{"compound": "C6H10N2O4", "space_group": "Ibam", "method": "HSE06+D3", "mean atomic volume [Å³/atom]": 8, "experiment": "volume 8.17 Å³/atom (293 K, diffraction)"}
{"compound": "tetragonal CHN", "space_group": "I4mm", "system": "1 GPa", "method": "optB86b-vdW", "mean atomic volume [Å³/atom]": 12}
{"compound": "Al2NP", "space_group": "Pmn2_1", "method": "RPA@r2SCAN", "E_f [eV/atom]": -0.9}
{"compound": "Ba5Si", "space_group": "P4/mmm", "method": "HSEsol", "electronic density of states near the Fermi level (within about 0.2 eV) [states/eV per atom]": 0.965}
{"compound": "Yb4Bi2O", "space_group": "I4/mmm", "method": "vdW-DF2", "E_f [eV/atom]": -1.7}
{"compound": "ZrMnGaC", "space_group": "P-6m2", "method": "TM", "remark": "doubtful: it includes the strain energy of another functional's geometry", "E_f [eV/atom]": -0.4}
{"compound": "MnSnSe4", "space_group": "P2/m", "system": "spins parallel", "method": "HISS", "computed bandgap energy [eV]": 0.0}
{"compound": "Pb5Se6", "space_group": "R-3m", "method": "r2SCAN+rVV10", "E_f [eV/atom]": -0.5}
{"compound": "C10Br8", "space_group": "P2_1/c", "method": "LDA", "computed bandgap energy [eV]": 1.8}
{"compound": "chalcopyrite silver gallium sulfide", "space_group": "I-42d", "system": "+3.6% biaxial strain parallel to (100), zero out-of-plane strain", "method": "r2SCAN", "average nearest-neighbour interatomic distance [Å]": 2.402, "shortest S–X distance (X in the first shell) [Å]": 2.327, "longest S–X distance (X = first-shell neighbor) [Å]": 2.629}
{"compound": "MnMo5", "space_group": "Cmmm", "method": "OFR2", "remark": "not the ground state", "computed bandgap energy [eV]": 0.0}
{"compound": "sellaite (magnesium fluoride)", "method": "r2SCAN+D3(BJ)", "computed Eg (direct) [eV]": 8.176, "experiment": "optical gap 11.8 eV (single crystal, approximate one-photon absorption edge)"}
{"compound": "hafnium germanate", "space_group": "I-4m2", "method": "SevenNet-0 (machine-learned potential)", "bulk modulus B0 [GPa]": 169, "experiment": "HfGeO4 (I41/a): bulk modulus 242 GPa"}
{"compound": "C3H6CrN2O6", "space_group": "P2_1/m", "system": "2 GPa", "method": "mBEEF", "computed Eg (direct) [eV]": 1.461}
{"compound": "WNi4", "space_group": "I4/m", "method": "HSE12s", "computed bandgap energy [eV]": 0.0}
{"compound": "NbSbO5", "space_group": "P4/nmm", "system": "at the lattice parameters of NbVO5", "method": "r2SCAN", "average nearest-neighbour interatomic distance [Å]": 1.831, "mean bond length between the Sb site and its 4 nearest neighbours [Å]": 1.847}